DFT results

crystal; symmetry; case; expt.; method; remark; result
GeSi₅; Imm2; +2% uniaxial deformation along [001]; -; GW (G₀W₀@PBE); -; calculated energy band gap 0.9 eV
KZnF₃ fluoroperovskite; -; -0.8% uniaxial deformation along [001]; -; r2SCAN meta-GGA; -; calculated energy band gap 4.6 eV
ordered Sn₀.₆Ge₀.₂Si₀.₂; R3m; -; -; PET-OMat-S (machine-learned potential); -; compression modulus 44 GPa
HfO2; Pbca; -; HfO2 (amorphous): band gap = 5.7 eV (electron energy loss spectroscopy); HSE06@PBE; -; calculated energy band gap 5.8 eV
HfTi3Si4; Pmmm; -; -; DFT (PBE); -; electronic DOS in a window of about ±0.2 eV centered on the Fermi energy 0.534 states/eV per atom
CsRbPdIBr₅; Imm2; +3% shear deformation between [010] and [100]; -; r2SCAN meta-GGA; -; "strain energy 0.612 meV per atom; τ 0.187 GPa"
BiCuSeO; P4/nmm; -; hole mass = 0.6 m_e (powder); DFT-LDA; doubtful: the gap is so narrow that the bands may be inverted; hole conductivity effective mass (directional harmonic mean) 0.530 m0
AgBiPCl; -; freestanding sheet, -1% equibiaxial in-plane strain; -; r2SCAN meta-GGA; without LO-TO splitting; maximum zone-center phonon frequency (no LO-TO splitting) 307 1/cm
RhCu₂Al₆; C2/m; +1% uniaxial deformation along [100]; -; DFT (PBE); -; V/N 17 Å3/atom
ScPb₂NbO₆; P4/mmm; -; -; r2SCAN meta-GGA; -; formation enthalpy -2.5 eV per atom
ordered Sn₀.₅Ge₀.₅Se₂; P3̄m1; +3% shear deformation between [0001] and [11̄00]; -; PBE+D3; -; calculated energy band gap 0.0 eV
Sn2FeNbO6; P4/mmm; at 6 GPa; -; DFT (PBEsol); -; "a-axis lattice constant 3.895 Å; ρ 6.872 g cm⁻³; distance from iron to the furthest atom in its first coordination sphere 1.947 Å"
MoReS2Se2; P-6m2; +1.5% uniaxial strain along [11-20]; -; PBE+D3(BJ); -; "electronic DOS in a window of about ±0.2 eV centered on the Fermi energy 0.423 states/eV per atom; strain energy 2.011 meV per atom; σ (uniaxial, tension positive) 2.367 GPa"
hexagonal H₂CdO₂; -; -0.5% uniaxial deformation along [0001]; -; r²SCAN+D3(BJ)-ATM; -; static k value 8
TaNb₂C₃; Immm; (001) plane strained biaxially by +2%; -; PET-OMAD-S (machine-learned potential); without LO-TO splitting; maximum zone-center phonon frequency (no LO-TO splitting) 632 1/cm
TiO₂; Pnma; -; TiO2 (rutile, P42/mnm): static permittivity = 85 (microwave substrate); DFT (PBEsol); -; static k value 13
3C-SiC; F-43m; -; -; DFT (PBE); -; relative energy vs. the R3m polymorph -0.21 meV per atom
CdSnS₂; R3m; -; -; DFT-LDA; doubtful; electron band mass 0.81 m0
KSn₃P₃; Pnma; -2.4% uniaxial deformation along [010]; -; DFT (PBE); -; calculated smallest direct gap 1.324 eV
TiOsAs; P31m; -; -; MACE-MPA-0 (machine-learned potential); -; "G_H 77.34 GPa; Young's modulus E in the Hill approximation 206.4 GPa; Poisson's ratio from the Hill-averaged bulk and shear moduli 0.335; aggregate compressional wave velocity V_P 5.246 km s⁻¹; aggregate shear-wave velocity V_S 2.615 km s⁻¹; θ_D from the mean sound velocity 351.7 K"
willemite-II Si3N4; I-43d; +2.4% uniaxial strain along [001]; -; GFN1-xTB (tight binding); doubtful; hole conductivity effective mass (directional harmonic mean) 2.437 m0
ordered BaZr₀.₅Ti₀.₅O₃; Fm3̄m; R3m symmetry prior to optimization; -; WC; -; formation enthalpy -3.4 eV per atom
Co₂Si; P6₃/mmc; -; -; DFT (PBEsol); -; electronic DOS in a window of about ±0.2 eV centered on the Fermi energy 0.889 states/eV per atom
Pb2SnO4; P42/mbc; +2.4% biaxial strain in the (100) plane; -; DFT (PBE); -; V/N 19 Å3/atom